DFT results

TiVO4 in Cmmm, #65 was studied in MACE-MPA-0 (machine-learned potential), where its cell volume per atom equals 10.6 Å^3/atom. Zr2HfTiGe4Si4 in C2, #5 was studied in r2SCAN, where its cell volume per atom equals 16.6 Å^3/atom. HfO2 in P42/nmc was studied in PBEsol, where its cell volume per atom equals 10.8 Å^3/atom. When HfO2 (P21/c) is measured, the volume is 11.53 Å³/atom (diffraction). Within PBEsol, V2Pt5NiSi8 in Pm is found to have a cell volume per atom of 14.2 Å^3/atom. Fe3Co2Ni in P4/mmm was studied in PET-OMat-S (machine-learned potential), where its cell volume per atom equals 11.5 Å^3/atom. LaOBiS2 in P4/nmm, #129 was studied in PBE+D3(BJ), where its cell volume per atom equals 22.5 Å^3/atom. Ag4B3C in P-6m2, #187 was studied in r2SCAN, where its cell volume per atom equals 13.1 Å^3/atom. Within SevenNet-l3i5 (machine-learned potential), TaNbN2 in P-3m1, #164 is found to have a cell volume per atom of 11.0 Å^3/atom. Within MACE-MPA-0 (machine-learned potential), Zr2IrAuSn2 in R3m, #160 is found to have a cell volume per atom of 22.4 Å^3/atom. Within PET-MAD-S 1.6 (machine-learned potential), Mg5Cd in P-62m, #189 is found to have a cell volume per atom of 21.9 Å^3/atom. MgZn3O4 in P-43m, #215 was studied in PBE, where its cell volume per atom equals 12.3 Å^3/atom. 2H-zinc sulphide was studied in PET-MAD-S 1.6 (machine-learned potential), where its cell volume per atom equals 19.6 Å^3/atom. Experimentally, ZnS (P63mc) has a volume of 19.81 Å³/atom (diffraction). Within PBE, Zn2SSe in P3m1, #156 is found to have a cell volume per atom of 21.8 Å^3/atom. Ga2Al5PAs6 in Cm, #8 was studied in PBE, where its cell volume per atom equals 23.2 Å^3/atom. CdZn5S6 in P3m1, #156 was studied in SevenNet-0 (machine-learned potential), where its cell volume per atom equals 21.2 Å^3/atom. CuInSe2 (copper indium diselenide) in R3m, #160 was studied in PBE, where its cell volume per atom equals 25.7 Å^3/atom. Measurements on CuInSe2 (I-42d) find a volume of 24.29 Å³/atom (diffraction). Within PBEsol, TiGe2O6 in C2, #5 is found to have a cell volume per atom of 15.2 Å^3/atom. Within SevenNet-l3i5+D3(BJ) (machine-learned potential), antifluorite potassium selenide in Fm-3m, #225 is found to have a cell volume per atom of 36.6 Å^3/atom. Measurements on it find a volume of 37.69 Å³/atom (diffraction). Within non-SCC DFTB (tight binding), α-cristobalite silica in P4_12_12, #92 is found to have a cell volume per atom of 13.5 Å^3/atom. When SiO2 (P41212) is measured, the volume is 14.11 Å³/atom (10 K, diffraction). ScAgS2 in R3m, #160 was studied in PBEsol, where its cell volume per atom equals 20.1 Å^3/atom. PbZnO2 in P2_1/m, #11 was studied in MACE-MPA-0+D3(BJ) (machine-learned potential), where its cell volume per atom equals 16.6 Å^3/atom. Within PBE, double perovskite strontium zinc tungstate in P2_1/c, #14 is found to have a cell volume per atom of 13.0 Å^3/atom. When Sr2ZnWO6 (P21/c) is measured, the volume is 12.52 Å³/atom (diffraction). NiPd3Ge2Si2 in Pm was studied in PET-OMat-S (machine-learned potential), where its cell volume per atom equals 15.2 Å^3/atom. Within r2SCAN, Al4SnSiO10 in Amm2, #38 is found to have a cell volume per atom of 10.1 Å^3/atom.